DFT results

| crystal | symmetry | case | experiment | theory | calculated minimum direct band gap [eV] |
|---|---|---|---|---|---|
| 1T-ZrS₂ | - | on the r2SCAN+rVV10 structure | - | QSGW | 2.86 |
| rock-salt RbCl | Fm-3m | on the r2SCAN+rVV10 structure | band gap = 8.2 eV (rocksalt, 80 K, direct, Γ15(3/2)-Γ1 interband threshold, optical absorption) | r2SCANh | 6.34 |
| K3B6O10Cl | R3m | on the r2SCAN structure | - | r2SCAN0 | 7.99 |
| B1 SrSe | - | on the r2SCAN+rVV10 structure | smallest direct gap = 4.47 eV (NaCl structure, 2 K, at X) | G₀W₀@HSE06 | 4.82 |
| chalcopyrite ZnSnAs2 | I-42d | on the r2SCAN+rVV10 structure | band gap = 0.7 eV (polycrystal, thermal gap from Arrhenius slope of high-temperature conductivity) | G₀W₀@r2SCAN | 0.68 |
| LiBa₄Ta₃O₁₂ | No. 186 | - | - | r2SCAN0 | 5.85 |
| RbBa₂P₅O₁₅ | No. 7 | on the r2SCAN structure | - | DD-r2SCANH with spin-orbit coupling | 9.62 |
| double perovskite Cs₂NaFeCl₆ | - | - | band gap = 2.48 eV (cubic ordered double perovskite, single crystal, 90 K, optical absorption) | vdW-DF-cx | 0.78 |